Relaxed structures from a DFT study of interstitial Ag in Sb2Se3 (Pnma)

They can include metastable forms and reference structures, such as a clean host or a free molecule. Learned potentials proposed many of the starting structures, and made any amorphous part.

A periodic cell (AgSb24Se36, charge +1), relaxed in r2SCAN+rVV10:
61
Lattice="0 0 -11.609 0 -11.9659 0 -12.0115 0 0" pbc="T T T"
Sb -4.285 -4.972 -11.194
Sb -4.256 -0.986 -11.153
Sb -4.266 -8.957 -11.14
Se -10.529 -9.035 -10.962
Se -10.507 -5.019 -10.952
Se -10.534 -1.003 -10.961
Se -6.701 -4.991 -10.174
Se -6.641 -8.759 -10.096
Se -6.627 -1.244 -10.122
Sb -11.861 -10.995 -9.727
Sb -11.709 -7.013 -9.609
Sb -11.717 -3.013 -9.612
Ag -7.741 -11.015 -9.4
Se -3.49 -10.968 -9.363
Se -3.462 -6.944 -9.373
Se -3.459 -3.015 -9.376
Se -9.793 -10.964 -7.96
Se -9.537 -6.995 -8.038
Se -9.538 -2.979 -8.049
Sb -5.638 -6.923 -7.789
Sb -5.633 -3 -7.786
Sb -5.558 -10.937 -7.567
Se -0.667 -4.977 -7.276
Se -0.682 -8.937 -7.23
Se -0.688 -1.01 -7.238
Se -4.408 -8.869 -6.387
Se -4.425 -4.955 -6.404
Se -4.411 -1.028 -6.394
Sb -10.283 -4.986 -6.266
Sb -10.326 -1.075 -6.176
Sb -10.329 -8.899 -6.148
Sb -1.748 -10.936 -5.329
Sb -1.772 -6.943 -5.328
Sb -1.768 -2.985 -5.33
Se -7.48 -11.003 -5.233
Se -7.533 -7.024 -5.211
Se -7.534 -3.02 -5.214
Se -11.394 -10.963 -4.263
Se -11.385 -6.944 -4.29
Se -11.387 -3.007 -4.285
Sb -6.33 -8.975 -3.852
Sb -6.332 -1.05 -3.866
Sb -6.358 -5.013 -3.848
Se -2.521 -8.942 -3.522
Se -2.525 -4.966 -3.507
Se -2.526 -0.987 -3.532
Se -8.602 -8.968 -2.383
Se -8.608 -1.032 -2.388
Se -8.583 -5.006 -2.331
Sb -0.348 -8.918 -1.972
Sb -0.359 -0.978 -1.986
Sb -0.369 -4.948 -1.918
Se -5.403 -10.974 -1.511
Se -5.4 -6.988 -1.543
Se -5.402 -3.002 -1.548
Sb -7.879 -10.995 -0.77
Se -1.564 -10.921 -0.658
Se -1.559 -6.934 -0.594
Se -1.56 -2.951 -0.597
Sb -7.786 -6.96 -0.504
Sb -7.793 -3.059 -0.517

A periodic cell (AgSb24Se36, charge +3), relaxed in r2SCAN+rVV10 with forces of up to 0.11 eV/Å left:
61
Lattice="0 0 -11.609 0 -11.9659 0 -12.0115 0 0" pbc="T T T"
Sb -4.429 -9.17 -11.184
Sb -4.273 -5.15 -11.231
Sb -4.254 -1.143 -11.092
Se -10.747 -8.826 -10.951
Ag -1.35 -8.292 -10.963
Se -10.485 -0.905 -11.002
Se -10.514 -4.865 -10.907
Se -6.778 -9.16 -10.091
Se -6.634 -5.165 -10.145
Se -6.668 -1.167 -10.128
Sb -11.705 -10.886 -9.625
Se -3.296 -7.203 -9.628
Sb -11.732 -2.845 -9.62
Se -3.479 -11.115 -9.387
Se -3.412 -3.147 -9.396
Sb -11.705 -6.819 -9.132
Se -9.544 -10.909 -8.092
Se -9.49 -2.88 -8.082
Se -9.381 -6.873 -7.996
Sb -5.648 -11.079 -7.78
Sb -5.569 -3.11 -7.766
Se -0.556 -8.873 -7.361
Sb -5.839 -7.069 -7.345
Se -0.561 -4.835 -7.282
Se -0.696 -0.973 -7.181
Se -4.394 -9.073 -6.49
Se -4.346 -5.098 -6.397
Se -4.432 -1.099 -6.428
Sb -10.197 -0.944 -6.309
Sb -10.185 -8.881 -6.214
Sb -10.17 -4.791 -6.16
Sb -1.722 -6.855 -5.433
Sb -1.816 -10.914 -5.322
Sb -1.635 -2.757 -5.313
Se -7.541 -11.136 -5.231
Se -7.481 -7.157 -5.181
Se -7.488 -3.199 -5.244
Se -11.331 -6.896 -4.37
Se -11.402 -10.806 -4.297
Se -11.261 -2.864 -4.318
Sb -6.42 -1.155 -3.799
Sb -6.386 -9.239 -3.718
Se -2.541 -8.866 -3.662
Sb -6.301 -5.054 -3.708
Se -2.441 -0.882 -3.524
Se -2.559 -5.201 -3.411
Sb -0.242 -8.889 -2.414
Se -8.597 -9.115 -2.274
Se -8.537 -5.173 -2.272
Se -8.612 -1.189 -2.292
Sb -0.219 -0.779 -1.86
Se -5.459 -11.186 -1.605
Sb -11.799 -4.549 -1.649
Se -5.388 -3.153 -1.623
Se -5.426 -7.146 -1.525
Se -1.688 -6.348 -1.402
Se -1.604 -10.759 -0.809
Se -1.468 -2.779 -0.645
Sb -7.809 -11.186 -0.477
Sb -7.729 -3.193 -0.457
Sb -7.765 -7.161 -0.38

A periodic cell (AgSb24Se36, charge -1), relaxed in r2SCAN+rVV10:
61
Lattice="0 0 -11.609 0 -11.9659 0 -12.0115 0 0" pbc="T T T"
Sb -4.265 -4.866 -11.306
Sb -4.269 -1.056 -11.29
Se -10.321 -8.999 -11.161
Sb -4.253 -8.953 -11.229
Se -10.311 -1.252 -11.178
Se -10.337 -4.964 -11.04
Se -6.641 -8.965 -10.17
Se -6.615 -4.985 -10.165
Se -6.647 -1.007 -10.17
Sb -11.843 -10.789 -10.006
Sb -11.744 -7.161 -9.944
Sb -11.647 -3.032 -9.855
Se -3.545 -10.994 -9.401
Se -3.501 -6.942 -9.402
Se -3.464 -2.977 -9.419
Ag -1.745 -8.97 -9.202
Se -9.597 -10.9 -8.089
Se -9.55 -7.084 -8.08
Se -9.521 -2.985 -8.065
Sb -5.645 -2.955 -7.85
Sb -5.708 -10.925 -7.795
Sb -5.665 -6.941 -7.799
Se -0.698 -5.048 -7.268
Se -0.719 -0.926 -7.243
Se -0.644 -8.966 -6.82
Se -4.451 -8.943 -6.475
Se -4.46 -4.937 -6.465
Se -4.468 -0.951 -6.485
Sb -10.296 -0.984 -6.352
Sb -10.107 -9.003 -6.285
Sb -10.293 -5.008 -6.344
Sb -1.734 -2.979 -5.387
Se -7.485 -11.019 -5.192
Sb -1.764 -11.009 -5.238
Se -7.495 -7.001 -5.203
Sb -1.762 -6.925 -5.249
Se -7.516 -3.013 -5.227
Se -11.347 -2.998 -4.388
Se -11.398 -11.026 -4.151
Se -11.396 -6.912 -4.154
Sb -6.309 -8.996 -3.858
Sb -6.337 -4.986 -3.863
Sb -6.283 -1.051 -3.88
Se -2.482 -4.896 -3.455
Se -2.487 -1.077 -3.463
Se -2.557 -8.954 -3.435
Se -8.486 -8.974 -2.31
Se -8.528 -4.979 -2.313
Se -8.468 -1.003 -2.319
Sb -0.265 -8.952 -2.149
Sb -0.234 -4.913 -2.021
Sb -0.228 -1.069 -2.003
Se -5.32 -10.964 -1.555
Se -5.33 -6.967 -1.566
Se -5.317 -2.981 -1.53
Se -1.431 -10.986 -0.683
Se -1.415 -6.928 -0.646
Sb -7.703 -10.982 -0.497
Sb -7.706 -6.964 -0.501
Sb -7.87 -2.974 -0.457
Se -1.5 -2.987 -0.532

A periodic cell (AgSb24Se36, atomic moments summing to 0.5 μB), relaxed in r2SCAN+rVV10:
61
Lattice="0 0 -11.609 0 -11.9659 0 -12.0115 0 0" pbc="T T T"
Sb -4.293 -8.964 -11.287
Sb -4.244 -4.904 -11.288
Sb -4.247 -1.056 -11.299
Se -10.333 -9.016 -11.116
Se -10.376 -4.98 -11.007
Se -10.374 -1.138 -11.045
Se -6.651 -8.971 -10.185
Se -6.609 -4.981 -10.177
Se -6.62 -1.003 -10.18
Sb -11.747 -10.895 -9.93
Sb -11.714 -7.108 -9.9
Sb -11.689 -3.032 -9.778
Se -3.527 -11 -9.427
Se -3.496 -6.945 -9.43
Se -3.456 -2.983 -9.427
Ag -1.769 -9.002 -9.165
Se -9.567 -10.926 -8.094
Se -9.551 -7.053 -8.09
Se -9.531 -3.002 -8.073
Sb -5.632 -2.957 -7.857
Sb -5.672 -10.924 -7.79
Sb -5.644 -6.948 -7.8
Se -0.701 -5.035 -7.275
Se -0.703 -0.937 -7.268
Se -0.62 -8.949 -6.865
Se -4.423 -8.939 -6.48
Se -4.458 -4.943 -6.468
Se -4.459 -0.957 -6.48
Sb -10.097 -9.005 -6.293
Sb -10.299 -5.01 -6.335
Sb -10.296 -1.006 -6.334
Sb -1.733 -2.968 -5.392
Sb -1.757 -10.981 -5.25
Se -7.502 -11.003 -5.217
Se -7.506 -7.006 -5.226
Sb -1.767 -6.913 -5.244
Se -7.54 -3.02 -5.248
Se -11.356 -2.99 -4.366
Se -11.383 -11.012 -4.193
Se -11.392 -6.919 -4.179
Sb -6.326 -8.994 -3.857
Sb -6.361 -4.99 -3.889
Sb -6.339 -1.046 -3.896
Se -2.495 -4.897 -3.467
Se -2.489 -1.049 -3.477
Se -2.537 -8.958 -3.442
Se -8.498 -8.977 -2.307
Se -8.53 -4.976 -2.303
Se -8.505 -1.012 -2.307
Sb -0.254 -8.954 -2.121
Sb -0.254 -4.927 -2.033
Sb -0.255 -1.035 -2.025
Se -5.333 -10.971 -1.57
Se -5.342 -6.971 -1.568
Se -5.336 -2.982 -1.536
Se -1.417 -10.967 -0.653
Se -1.417 -6.937 -0.644
Se -1.489 -2.969 -0.56
Sb -7.712 -10.986 -0.497
Sb -7.719 -6.969 -0.497
Sb -7.784 -2.986 -0.467

A periodic cell (AgSb24Se36, charge +2, atomic moments summing to 0.7 μB), relaxed in r2SCAN+rVV10:
61
Lattice="0 0 -11.609 0 -11.9659 0 -12.0115 0 0" pbc="T T T"
Sb -4.238 -5.174 -11.261
Sb -4.269 -9.148 -11.124
Sb -4.186 -1.195 -11.143
Se -10.486 -8.88 -10.925
Se -10.424 -4.866 -10.933
Se -10.453 -0.803 -10.915
Se -6.662 -5.147 -10.213
Ag -8.27 -11.282 -10.081
Se -6.643 -9.059 -10.002
Se -6.516 -1.323 -10.003
Sb -11.793 -10.804 -9.573
Sb -11.648 -6.846 -9.597
Sb -11.6 -2.871 -9.533
Se -3.385 -11.117 -9.364
Se -3.438 -7.13 -9.416
Se -3.377 -3.176 -9.409
Se -9.479 -6.834 -8.017
Se -9.434 -2.822 -8.007
Se -9.628 -10.806 -7.947
Sb -5.554 -11.088 -7.794
Sb -5.585 -7.059 -7.777
Sb -5.534 -3.14 -7.793
Se -0.634 -8.801 -7.253
Se -0.606 -4.816 -7.29
Se -0.63 -0.868 -7.242
Se -4.387 -9.053 -6.458
Se -4.32 -5.125 -6.415
Se -4.371 -1.136 -6.447
Sb -10.229 -4.813 -6.247
Sb -10.291 -8.692 -6.141
Sb -10.283 -0.874 -6.141
Se -7.42 -11.15 -5.298
Sb -1.703 -10.762 -5.329
Se -7.457 -7.119 -5.255
Sb -1.712 -6.765 -5.277
Sb -1.708 -2.829 -5.333
Se -7.45 -3.208 -5.237
Se -11.349 -10.815 -4.253
Se -11.299 -6.805 -4.274
Se -11.337 -2.856 -4.264
Sb -6.203 -9.122 -4.019
Sb -6.222 -1.183 -3.979
Sb -6.265 -5.149 -3.844
Se -2.455 -8.794 -3.514
Se -2.451 -4.831 -3.484
Se -2.484 -0.856 -3.538
Se -8.527 -9.028 -2.525
Se -8.534 -1.193 -2.489
Se -8.48 -5.123 -2.285
Sb -0.322 -0.819 -2.022
Sb -0.285 -8.795 -1.914
Sb -0.286 -4.804 -1.885
Se -5.286 -11.133 -1.692
Se -5.326 -7.165 -1.522
Se -5.312 -3.125 -1.542
Sb -7.759 -11.092 -1.107
Se -1.502 -10.783 -0.625
Se -1.491 -6.793 -0.571
Se -1.457 -2.797 -0.586
Sb -7.71 -7.114 -0.496
Sb -7.679 -3.187 -0.465

A periodic cell (AgSb24Se36, charge +3), relaxed in r2SCAN+rVV10 with forces of up to 0.15 eV/Å left:
61
Lattice="0 0 -11.609 0 -11.9659 0 -12.0115 0 0" pbc="T T T"
Sb -4.278 -0.94 -11.273
Sb -4.226 -8.884 -11.215
Sb -4.246 -4.895 -11.108
Se -10.497 -9.161 -10.869
Se -10.572 -5.097 -10.913
Se -10.469 -1.067 -10.886
Se -6.697 -4.984 -10.211
Sb -0.063 -11.123 -10.106
Se -6.621 -8.898 -10.135
Se -6.579 -0.885 -10.075
Sb -11.779 -3.074 -9.628
Se -3.314 -10.891 -9.492
Sb -11.824 -7.055 -9.547
Se -3.517 -2.963 -9.364
Se -3.511 -6.911 -9.345
Ag -9.028 -9.708 -8.792
Sb -5.502 -10.892 -8.013
Se -9.581 -7.085 -8.019
Se -9.592 -3.062 -8.033
Sb -5.712 -2.897 -7.786
Sb -5.675 -6.91 -7.731
Se -8.329 -11.627 -7.314
Se -0.745 -9.092 -7.26
Se -0.704 -5.092 -7.328
Se -0.714 -1.04 -7.252
Se -4.525 -8.868 -6.387
Se -4.537 -4.882 -6.391
Se -4.581 -0.912 -6.447
Sb -10.312 -5.025 -6.327
Sb -10.427 -1.272 -6.068
Sb -10.499 -8.901 -6.023
Sb -1.856 -11.104 -5.446
Sb -1.915 -7.083 -5.416
Sb -1.884 -3.116 -5.332
Se -7.608 -6.919 -5.157
Se -7.627 -2.968 -5.209
Se -7.951 -10.961 -5.053
Se -11.524 -11.063 -4.267
Se -11.459 -7.056 -4.336
Se -11.475 -3.175 -4.284
Sb -6.418 -4.928 -3.852
Sb -6.474 -1.024 -3.818
Sb -6.381 -8.798 -3.737
Se -2.591 -9.036 -3.557
Se -2.51 -5.113 -3.533
Se -2.556 -1.122 -3.546
Se -8.608 -8.994 -2.292
Sb -0.374 -8.977 -2.181
Se -8.6 -4.908 -2.224
Se -8.613 -0.953 -2.228
Sb -0.307 -1.14 -2.135
Sb -0.381 -5.068 -1.83
Se -5.439 -6.971 -1.646
Se -5.346 -10.919 -1.531
Se -5.417 -2.909 -1.541
Se -1.537 -11.05 -0.779
Se -1.555 -7.08 -0.58
Se -1.537 -3.04 -0.61
Sb -7.736 -10.927 -0.484
Sb -7.78 -6.907 -0.471
Sb -7.782 -2.973 -0.458

A periodic cell (AgSb24Se36, charge +1), relaxed in r2SCAN+rVV10:
61
Lattice="0 0 -11.609 0 -11.9659 0 -12.0115 0 0" pbc="T T T"
Sb -4.249 -8.945 -11.173
Sb -4.231 -4.974 -11.224
Sb -4.117 -0.979 -11.201
Se -10.69 -1.012 -10.975
Se -10.527 -9.011 -10.937
Se -10.486 -5.003 -10.935
Se -6.644 -5.02 -10.179
Se -6.619 -8.985 -10.106
Ag -8.518 -11.941 -9.961
Se -6.383 -1.284 -9.98
Sb -11.873 -10.915 -9.581
Sb -11.705 -6.992 -9.627
Sb -11.729 -3.05 -9.532
Se -3.418 -10.967 -9.37
Se -3.439 -6.975 -9.385
Se -3.367 -3.055 -9.376
Se -9.545 -6.955 -8.018
Se -9.533 -2.95 -8.028
Se -9.712 -10.901 -7.949
Sb -5.61 -11.005 -7.834
Sb -5.611 -6.988 -7.839
Sb -5.523 -3.05 -7.763
Se -0.687 -8.927 -7.242
Se -0.667 -4.956 -7.247
Se -0.692 -0.986 -7.243
Se -4.466 -8.979 -6.456
Se -4.388 -5.069 -6.378
Se -4.427 -1.004 -6.427
Sb -10.28 -4.95 -6.24
Sb -10.331 -0.986 -6.171
Sb -10.352 -8.82 -6.122
Se -7.524 -11.032 -5.276
Sb -1.781 -10.897 -5.334
Sb -1.8 -6.903 -5.281
Sb -1.776 -2.965 -5.34
Se -7.54 -7.015 -5.218
Se -7.515 -3.076 -5.221
Se -11.414 -10.933 -4.27
Se -11.384 -6.93 -4.272
Se -11.402 -2.972 -4.281
Sb -6.317 -9.017 -3.981
Sb -6.33 -5.037 -3.851
Sb -6.338 -1.052 -3.923
Se -2.521 -8.921 -3.507
Se -2.501 -4.951 -3.484
Se -2.563 -0.965 -3.546
Se -8.55 -8.944 -2.395
Se -8.565 -1.027 -2.371
Se -8.521 -5 -2.253
Sb -0.388 -0.93 -2.05
Sb -0.334 -8.906 -1.943
Sb -0.322 -4.91 -1.907
Se -5.298 -11.019 -1.554
Se -5.342 -7.017 -1.513
Se -5.319 -2.992 -1.537
Sb -7.765 -10.922 -0.826
Se -1.555 -10.899 -0.642
Se -1.529 -6.911 -0.592
Se -1.535 -2.933 -0.616
Sb -7.707 -3.046 -0.512
Sb -7.694 -6.978 -0.407

A periodic cell (AgSb24Se36, charge +1), relaxed in r2SCAN+rVV10 with forces of up to 0.10 eV/Å left:
61
Lattice="0 0 -11.609 0 -11.9659 0 -12.0115 0 0" pbc="T T T"
Sb -4.017 -8.949 -11.256
Sb -4.232 -4.948 -11.193
Sb -4.238 -0.981 -11.199
Se -10.652 -9.039 -10.983
Se -10.511 -5.026 -10.963
Se -10.52 -1.047 -10.96
Se -6.393 -8.948 -10.195
Se -6.608 -4.986 -10.124
Se -6.612 -0.984 -10.123
Sb -11.801 -11.084 -9.582
Sb -11.789 -6.956 -9.59
Sb -11.687 -3.037 -9.601
Se -3.388 -10.966 -9.387
Se -3.385 -6.956 -9.385
Se -3.433 -2.975 -9.372
Ag -8.728 -9.014 -9.214
Se -9.625 -11.101 -7.982
Se -9.609 -6.895 -7.999
Se -9.539 -3.006 -8
Sb -5.571 -10.931 -7.83
Sb -5.573 -6.959 -7.833
Sb -5.609 -2.963 -7.831
Se -0.682 -8.978 -7.281
Se -0.665 -4.976 -7.249
Se -0.669 -1.023 -7.238
Se -4.437 -8.941 -6.434
Se -4.449 -4.949 -6.44
Se -4.453 -0.965 -6.441
Sb -10.347 -9.001 -6.152
Sb -10.323 -4.931 -6.133
Sb -10.321 -1.109 -6.125
Sb -1.786 -10.973 -5.376
Sb -1.787 -6.948 -5.377
Sb -1.829 -2.978 -5.294
Se -7.549 -10.999 -5.227
Se -7.541 -7.008 -5.225
Se -7.55 -3.017 -5.199
Se -11.405 -10.966 -4.303
Se -11.405 -6.993 -4.306
Se -11.412 -3.01 -4.272
Sb -6.381 -9.002 -3.872
Sb -6.368 -5.018 -3.86
Sb -6.379 -1.013 -3.858
Se -2.551 -8.964 -3.567
Se -2.512 -4.986 -3.521
Se -2.515 -0.981 -3.522
Se -8.535 -8.979 -2.267
Se -8.524 -4.997 -2.252
Se -8.534 -0.987 -2.246
Sb -0.37 -8.938 -2.084
Sb -0.333 -4.947 -1.928
Sb -0.339 -0.972 -1.927
Se -5.294 -10.959 -1.531
Se -5.29 -6.976 -1.544
Se -5.345 -2.985 -1.511
Se -1.532 -10.927 -0.645
Se -1.523 -6.952 -0.639
Se -1.552 -2.957 -0.617
Sb -7.679 -10.984 -0.496
Sb -7.671 -6.984 -0.503
Sb -7.714 -3.001 -0.438

A periodic cell (AgSb24Se36, atomic moments summing to 0.5 μB), relaxed in r2SCAN+rVV10:
61
Lattice="0 0 -11.609 0 -11.9659 0 -12.0115 0 0" pbc="T T T"
Sb -4.282 -4.947 -11.164
Sb -4.28 -8.916 -11.079
Sb -4.281 -0.982 -11.07
Se -10.539 -9.008 -11.002
Se -10.497 -5.033 -11.005
Se -10.536 -1.035 -10.995
Se -6.671 -4.966 -10.147
Se -6.668 -8.899 -10.014
Se -6.66 -1.016 -9.997
Sb -11.718 -6.998 -9.669
Sb -11.708 -3.047 -9.661
Sb -11.746 -11.002 -9.646
Se -3.462 -10.932 -9.281
Se -3.476 -6.894 -9.3
Se -3.475 -3.017 -9.296
Se -9.566 -10.978 -8.114
Se -9.544 -6.99 -8.098
Se -9.525 -3.014 -8.098
Sb -5.695 -10.92 -7.816
Sb -5.671 -6.89 -7.764
Sb -5.679 -2.98 -7.775
Se -0.656 -1.012 -7.355
Se -0.677 -8.964 -7.338
Se -0.652 -4.997 -7.317
Se -4.545 -8.922 -6.392
Se -4.556 -0.95 -6.405
Sb -10.301 -8.98 -6.289
Sb -10.229 -5 -6.265
Se -4.479 -4.942 -6.344
Sb -10.282 -1.019 -6.294
Sb -1.713 -10.957 -5.457
Sb -1.73 -3.037 -5.465
Sb -1.748 -6.904 -5.443
Se -7.696 -10.974 -5.271
Se -7.627 -6.92 -5.199
Se -7.612 -3.05 -5.211
Se -11.363 -10.973 -4.36
Se -11.383 -6.982 -4.358
Se -11.376 -2.993 -4.375
Sb -6.414 -9.048 -3.961
Sb -6.437 -0.934 -3.955
Sb -6.399 -4.993 -3.852
Se -2.467 -8.933 -3.603
Se -2.491 -4.966 -3.598
Se -2.465 -1.034 -3.595
Ag -4.223 -10.984 -3.451
Se -8.552 -9.028 -2.222
Se -8.562 -4.966 -2.238
Se -8.567 -0.931 -2.216
Sb -0.317 -8.942 -1.974
Sb -0.331 -4.947 -2.016
Sb -0.314 -0.953 -1.977
Se -5.364 -7.004 -1.509
Se -5.365 -2.916 -1.493
Se -5.435 -10.941 -1.132
Se -1.577 -10.926 -0.675
Se -1.549 -6.937 -0.678
Se -1.534 -2.955 -0.657
Sb -7.746 -6.995 -0.466
Sb -7.748 -2.991 -0.459
Sb -7.926 -10.973 -0.354

A periodic cell (AgSb24Se36, charge -1), relaxed in r2SCAN+rVV10:
61
Lattice="0 0 -11.609 0 -11.9659 0 -12.0115 0 0" pbc="T T T"
Sb -4.355 -9.011 -11.165
Sb -4.325 -5.099 -11.242
Sb -4.283 -1.091 -11.171
Se -10.553 -5.002 -10.922
Se -10.524 -0.967 -10.929
Se -10.685 -8.946 -10.829
Se -6.666 -4.98 -10.097
Se -6.709 -9.017 -10.036
Se -6.64 -1.083 -10.042
Sb -11.679 -2.964 -9.57
Sb -11.847 -11.032 -9.522
Sb -11.903 -6.885 -9.515
Se -3.478 -11.053 -9.382
Se -3.489 -7.004 -9.375
Se -3.452 -3.052 -9.379
Se -9.621 -10.925 -8.059
Se -9.661 -6.957 -8.07
Se -9.501 -2.954 -8.042
Sb -5.687 -11.066 -7.902
Sb -5.696 -6.871 -7.799
Sb -5.608 -3.015 -7.844
Se -0.726 -8.925 -7.265
Se -0.706 -4.903 -7.271
Se -0.674 -0.966 -7.248
Se -4.391 -8.983 -6.64
Se -4.419 -4.988 -6.404
Se -4.468 -1.019 -6.431
Sb -10.355 -8.949 -6.212
Sb -10.266 -4.991 -6.231
Sb -10.279 -0.936 -6.208
Se -7.657 -6.626 -5.562
Se -7.529 -11.172 -5.361
Sb -1.77 -6.822 -5.37
Sb -1.748 -2.892 -5.295
Sb -1.824 -10.878 -5.247
Se -7.546 -3.042 -5.199
Se -11.372 -10.928 -4.293
Se -11.392 -6.94 -4.316
Se -11.372 -2.93 -4.261
Sb -5.05 -9.809 -4.172
Ag -7.556 -8.735 -4.154
Sb -6.3 -1.017 -3.983
Sb -6.409 -5.042 -3.943
Se -2.455 -8.853 -3.52
Se -2.496 -4.907 -3.505
Se -2.5 -0.935 -3.473
Se -8.575 -5.059 -2.256
Se -8.53 -1.012 -2.298
Se -8.848 -8.999 -2.014
Sb -0.288 -0.92 -1.96
Sb -0.308 -4.907 -1.939
Sb -0.168 -8.909 -1.64
Se -5.38 -3.046 -1.494
Se -5.444 -11.018 -1.395
Se -5.446 -7.064 -1.433
Se -1.568 -10.903 -0.6
Se -1.579 -6.881 -0.619
Se -1.512 -2.907 -0.621
Sb -7.874 -11.015 -0.473
Sb -7.777 -3.042 -0.517
Sb -7.83 -7.027 -0.382

A periodic cell (AgSb24Se36, charge -1), relaxed in r2SCAN+rVV10:
61
Lattice="0 0 -11.609 0 -11.9659 0 -12.0115 0 0" pbc="T T T"
Sb -4.264 -4.942 -11.113
Sb -4.278 -0.981 -11.083
Se -10.501 -9.077 -11.017
Se -10.477 -5.094 -10.96
Se -10.486 -1.13 -10.995
Sb -2.757 -8.941 -10.459
Se -6.667 -5.046 -10.125
Se -6.663 -0.93 -10.077
Sb -11.822 -11.046 -9.831
Sb -11.88 -7.145 -9.805
Sb -11.724 -3.108 -9.72
Se -6.801 -8.943 -9.569
Se -3.503 -2.991 -9.328
Se -3.335 -11.145 -9.011
Se -3.354 -6.758 -9.022
Se -9.619 -11.042 -8.099
Se -9.636 -7.049 -8.082
Se -9.56 -3.061 -8.089
Sb -5.764 -7.07 -7.877
Sb -5.75 -10.863 -7.849
Sb -5.681 -2.983 -7.616
Se -0.704 -5.043 -7.276
Se -0.719 -1.053 -7.272
Se -0.683 -9.037 -7.211
Se -4.579 -8.938 -6.366
Sb -10.26 -9.047 -6.321
Sb -10.31 -5.076 -6.317
Se -4.496 -4.863 -6.269
Sb -10.319 -1.06 -6.333
Se -4.518 -1.034 -6.305
Sb -1.783 -11.019 -5.37
Sb -1.768 -7.031 -5.374
Sb -1.828 -3.056 -5.376
Se -7.607 -11.04 -5.164
Se -7.61 -6.986 -5.155
Se -7.654 -3.033 -5.183
Se -11.422 -11.044 -4.287
Se -11.402 -7.027 -4.297
Se -11.427 -3.035 -4.285
Sb -6.338 -5.005 -3.917
Sb -6.352 -1.036 -3.926
Sb -6.415 -8.999 -3.838
Se -2.531 -9.016 -3.535
Se -2.503 -5.024 -3.52
Se -2.543 -1.054 -3.528
Se -8.617 -8.997 -2.298
Se -8.559 -4.943 -2.232
Se -8.571 -1.069 -2.244
Sb -0.3 -9.011 -2.09
Sb -0.27 -4.935 -2.09
Sb -0.316 -1.098 -2.11
Se -5.37 -6.929 -1.66
Se -5.367 -11.047 -1.635
Se -5.313 -2.981 -1.382
Se -1.483 -11.028 -0.682
Se -1.452 -6.952 -0.693
Sb -7.746 -11.062 -0.605
Sb -7.714 -6.944 -0.569
Se -1.518 -3.032 -0.636
Sb -7.745 -3.026 -0.4
Ag -5.186 -8.992 0.001

A periodic cell (AgSb24Se36, charge +2, atomic moments summing to 0.7 μB), relaxed in r2SCAN+rVV10 with forces of up to 0.16 eV/Å left:
61
Lattice="0 0 -11.609 0 -11.9659 0 -12.0115 0 0" pbc="T T T"
Sb -4.295 -1.093 -11.285
Sb -4.282 -9.084 -11.162
Sb -4.309 -5.066 -11.136
Se -10.483 -0.909 -10.955
Se -10.533 -8.821 -10.935
Se -10.54 -4.947 -10.94
Se -6.72 -1.086 -10.239
Ag -8.403 -7.098 -10.13
Se -6.617 -9.177 -10.032
Se -6.674 -4.975 -10.008
Sb -11.687 -10.889 -9.573
Sb -11.886 -6.864 -9.619
Sb -11.692 -2.889 -9.615
Se -3.475 -11.075 -9.424
Se -3.455 -7.058 -9.375
Se -3.491 -3.052 -9.423
Se -9.523 -10.834 -8.027
Se -9.733 -6.857 -7.951
Se -9.535 -2.892 -8.034
Sb -5.635 -11.048 -7.819
Sb -5.637 -7.03 -7.831
Sb -5.648 -3.003 -7.802
Se -0.714 -8.884 -7.258
Se -0.708 -4.836 -7.258
Se -0.685 -0.872 -7.313
Se -4.458 -9.052 -6.476
Se -4.464 -4.998 -6.477
Se -4.404 -1.046 -6.433
Sb -10.309 -0.866 -6.273
Sb -10.369 -8.909 -6.158
Sb -10.363 -4.753 -6.153
Sb -1.787 -6.806 -5.353
Se -7.538 -11.121 -5.252
Sb -1.796 -10.838 -5.345
Se -7.498 -7.098 -5.319
Se -7.533 -3.064 -5.262
Sb -1.788 -2.809 -5.319
Se -11.416 -10.877 -4.292
Se -11.436 -6.859 -4.271
Se -11.394 -2.845 -4.285
Sb -6.287 -9.096 -4.021
Sb -6.276 -5.072 -4.038
Sb -6.328 -1.095 -3.877
Se -2.564 -8.864 -3.558
Se -2.54 -4.835 -3.54
Se -2.534 -0.873 -3.502
Se -8.6 -9.118 -2.513
Se -8.594 -4.987 -2.536
Se -8.543 -1.075 -2.305
Sb -0.402 -8.827 -2.026
Sb -0.366 -4.84 -1.977
Sb -0.371 -0.847 -1.913
Se -5.343 -7.072 -1.708
Se -5.38 -11.027 -1.549
Se -5.384 -3.109 -1.546
Sb -7.816 -7.057 -1.137
Se -1.583 -6.824 -0.653
Se -1.544 -10.807 -0.597
Se -1.551 -2.847 -0.594
Sb -7.751 -11.104 -0.486
Sb -7.764 -3.051 -0.519
